First-principles data

r²SCAN run on CoAgTe₄ (cobalt silver telluride) [P2/m], at a pressure of 1 GPa finished: electronic DOS in a window of about ±0.2 eV centered on the Fermi energy = 0.414 states/eV per atom
rSCAN run on Sc₂SbSe [P-6m2] finished: volume = 23 A^3/atom
PBEsol run on MgScZr [P3m1] finished: electronic DOS in a window of about ±0.2 eV centered on the Fermi energy = 1.148 states/eV per atom, VRH shear modulus G = 28.95 GPa, Young's modulus (Voigt–Reuss–Hill average) = 74.78 GPa, C11 = 104.9 GPa, C12 = 50.08 GPa, C13 = 22.79 GPa
MACE-MPA-0 (machine-learned potential) run on Ba3Sc4O9 [R-3] finished: VRH shear modulus G = 62.24 GPa, Young's modulus (Voigt–Reuss–Hill average) = 159.2 GPa, Poisson's ratio (Hill) = 0.279, polycrystalline longitudinal sound velocity = 6.285 km s⁻¹, polycrystalline shear wave velocity = 3.479 km s⁻¹, Debye temperature (elastic) = 469.5 K
r2SCAN+D3(BJ) run on wurtzite BP finished: max. Γ phonon freq. (computed cell) = 825.8 cm^-1
r²SCAN run on RbKPtC₂ (rubidium potassium platinum carbide) [P3m1] finished: a-axis length = 5.276 angstrom, c lattice constant = 5.205 angstrom, density = 4.549 g/cm3, avg. NN distance r_NN = 2.136 angstrom, average bond length from K to its 12 closest atoms = 3.459 angstrom
SevenNet-0 (machine-learned potential) run on Pb3Sn2S2Se3 [R3m], -1.5% biaxial strain in the (11-20) plane, other dimensions held finished: E_strained − E_unstrained = 4.147 meV/atom, average in-plane stress (tensile positive) = -1.719 GPa
r²SCAN run on ordered Rb₀.₂₅K₀.₇₅BrF [Amm2] finished: orientationally averaged effective hole mass (harmonic average) = 1.835 m_e, max. Γ phonon freq. (computed cell) = 299.0 cm^-1, energy relative to the composition-weighted average of KBrF and RbBrF in their I4/mmm forms = 4.171 meV/atom
r2SCAN+D3(BJ) run on HfPbSe₃Te [P3m1], biaxially strained by +1.6% in the (0001) plane finished: a-axis length = 3.966 angstrom, c lattice constant = 12.56 angstrom, density = 7.282 g/cm3, avg. NN distance r_NN = 2.791 angstrom, shortest bond length from Se to its first coordination sphere = 2.686 angstrom, maximum distance from Se to its first-shell neighbors = 2.822 angstrom
r²SCAN run on ZrNbCGa [P-3m1] finished: ρ(300 K) = 46 μΩ-cm
HSE06 run on MgSb₂O₆ [C2/m] finished: volume = 12 A^3/atom; vs measured: MgSb2O6 (P42/mnm): volume 10.97 Å³/atom (diffraction)
HSE06 run on LiNbO3-type ZnGeO₃ finished: density = 6.527 g/cm3, avg. NN distance r_NN = 1.891 angstrom, a-axis length = 5.012 angstrom, c lattice constant = 13.05 angstrom, average bond length from Ge to its 3 closest atoms = 1.868 angstrom
PET-OMAD-S (machine-learned potential) run on RbRhS₂ (rubidium rhodium sulfide) [P-3m1] finished: VRH shear modulus G = 35.86 GPa, Young's modulus (Voigt–Reuss–Hill average) = 91.92 GPa, C11 = 130.5 GPa, C12 = 50.06 GPa, C13 = 38.34 GPa, C33 = 118.5 GPa
WC run on B2 TiRu [Pm-3m], -1.5% uniaxial strain along [111] finished: electronic DOS in a window of about ±0.2 eV centered on the Fermi energy = 0.255 states/eV per atom, mean Fermi velocity ⟨v_F⟩ = 7.201 10⁵ m/s
SOGGA11 run on W₂NbSb (tungsten niobium antimonide) [P4₂/mmc] finished: calculated energy gap = 0.0 eV
PBEsol run on V₂ZnN (vanadium zinc nitride) [P6₃/mmc] finished: electronic DOS in a window of about ±0.2 eV centered on the Fermi energy = 0.668 states/eV per atom, VRH shear modulus G = 117.2 GPa, Young's modulus (Voigt–Reuss–Hill average) = 290.1 GPa, C11 = 356.4 GPa, C12 = 78.69 GPa, C13 = 122.4 GPa